B1 S1 (space group No. 42) was studied in r2SCAN+D3(BJ) (remark: without LO-TO splitting), where its ω_max(Γ) equals 1014 cm⁻¹. Experimentally, B1 S1 (rhombohedral, gamma-GaS type, R-3m) has a highest zone-centre phonon of 1047 cm⁻¹ (powder, 300 K, Raman spectroscopy). Within PET-OMAD-S (machine-learned potential), Al2 Ga3 N3 P2 (space group No. 160) (remark: without LO-TO splitting) is found to have an ω_max(Γ) of 706 cm⁻¹.